Measurements on unstrained GeS2 (amorphous) find an optical gap of 3.15 eV.
Task: estimate the PBE0@PBE result for GeS2-II (-0.5% biaxial strain in the (110) plane).
Answer: calculated band-gap energy 4.13 eV

Q: What does PET-OMAD-S (machine-learned potential) give for Hf3Cu4As2 [P-62m, hexagonal]?
A: The E_f is -0.52 eV atom⁻¹.

Q: What does revPBE give for a freestanding sheet of WS2 (+3% biaxial strain in its plane) (remark: without LO-TO splitting)?
A: The highest Γ-point phonon frequency is 407 1/cm.

Task: estimate the PBE result for La2MnPdSi2 [P2_1/c, monoclinic].
Answer: E_f -0.64 eV atom⁻¹

When unstrained SnS (Pnma) is measured, the volume is 24.19 Å³/atom (diffraction).
Q: What does rev-vdW-DF2 give for α-SnS [Pnma, orthorhombic] (-1.5% biaxial strain in the (100) plane)?
A: The mean atomic volume is 24.0 Å3/atom.

Q: What does PBE give for LiInPCl [P-6m2]?
A: The density of states within about 0.2 eV of the Fermi energy is 0.873 states/eV per atom and the average Fermi velocity is 2.233 10⁵ m/s.

When unstrained BaSnO3 (cubic perovskite, Pm-3m) is measured, the band gap is 3.0 eV (indirect, approximate).
Task: estimate the HSE06@PBE result for BaSnO3 [Imma, orthorhombic] (+1.6% uniaxial strain along [001], other dimensions held).
Answer: calculated band-gap energy 2.27 eV

Q: What does r2SCAN+rVV10 give for SnPS3 [C2/m] (remark: doubtful: it includes the strain energy of another functional's geometry)?
A: The E_f is -0.41 eV atom⁻¹.

Q: What does PBE give for Au2Al5 [I4/mmm] (at 8 GPa)?
A: The calculated band-gap energy is 0.00 eV.

Task: estimate the EAM (force field) result for PdCu7 [Pmm2, orthorhombic].
Answer: mean atomic volume 12.4 Å3/atom

Q: What does PW91 give for CuGaO2 [P3m1, trigonal]?
A: The net magnetic moment μ is 0.03 Bohr magnetons per atom.

Task: estimate the PBE result for NiC3P4 [I-42m, tetragonal] (at 4 GPa).
Answer: mean atomic volume 11.2 Å3/atom

Task: estimate the PBEsol result for Au3Cd2 [C2/m, monoclinic] (+0.5% uniaxial strain along [010]).
Answer: distance from cadmium to the furthest atom in its first coordination sphere 3.028 angstrom and average transverse strain -0.237 %

Q: What does PBEsol give for ScGaN2 [P4/mmm] (on the lattice of ScInN2)?
A: The shear modulus (VRH average) is 85.44 GPa, the VRH Young's modulus is 204.4 GPa, the c11 is 281.0 GPa, the c12 is -24.10 GPa, the c13 is 85.40 GPa and the c33 is 154.0 GPa.

Q: What does r²SCAN give for Ti2PdNiSi4 [Pm, monoclinic] (+3.6% uniaxial strain along [001], other dimensions held)?
A: The calculated band-gap energy is 0.00 eV.

Q: What does optB86b-vdW give for rock salt InN [Fm-3m, cubic]?
A: The density of states within about 0.2 eV of the Fermi energy is 0.013 states/eV per atom, the shear modulus (VRH average) is 99.40 GPa, the VRH Young's modulus is 249.3 GPa, the c11 is 272.4 GPa, the c12 is 117.0 GPa and the c44 is 117.3 GPa.

Q: What does r2SCAN+D3(BJ) give for NbPtS4 [P-3m1, trigonal]?
A: The theoretical density is 5.983 g/cm^3, the mean nearest-neighbour distance is 2.430 angstrom, the cell length a is 3.462 angstrom, the length of lattice vector c is 11.13 angstrom and the avg. NN distance at the Pt site (6 neighbors) is 2.370 angstrom.

Q: What does PBEsol give for NaAgBr2 [P3m1, trigonal]?
A: The orientationally averaged effective hole mass (harmonic average) is 0.993 m_e.

In experiments on AgNbO3 (Pbcm), the band gap is 2.8 eV (polycrystal, UV-vis absorption).
Q: What does HSE06 give for cubic perovskite AgNbO3?
A: The calculated smallest valence-to-conduction band gap at the same k-point is 2.878 eV.

Q: What does PBE give for PtAgCu4 [Pm] (+0.5% biaxial strain in the (001) plane)?
A: The density of states within about 0.2 eV of the Fermi energy is 0.289 states/eV per atom.

Q: What does PBE give for B6N5Sb [Cm, monoclinic]?
A: The avg. NN distance at the Sb site (4 neighbors) is 2.488 angstrom.

Task: estimate the PBE+D3+SOC result for trigonal Te [P3121] (+1% biaxial strain in the (0001) plane).
Answer: lowest Γ-point phonon frequency excluding acoustic modes (imaginary reported as negative) 81.04 1/cm

Q: What does PBEsol give for a freestanding sheet of MoSSe (+1.5% biaxial strain in its plane)?
A: The electron affinity χ is 4.18 eV.

Task: estimate the PBEsol+D3 result for In2SeS [P6_3mc, hexagonal] (at 4 GPa) (remark: without LO-TO splitting).
Answer: highest Γ-point phonon frequency 304 1/cm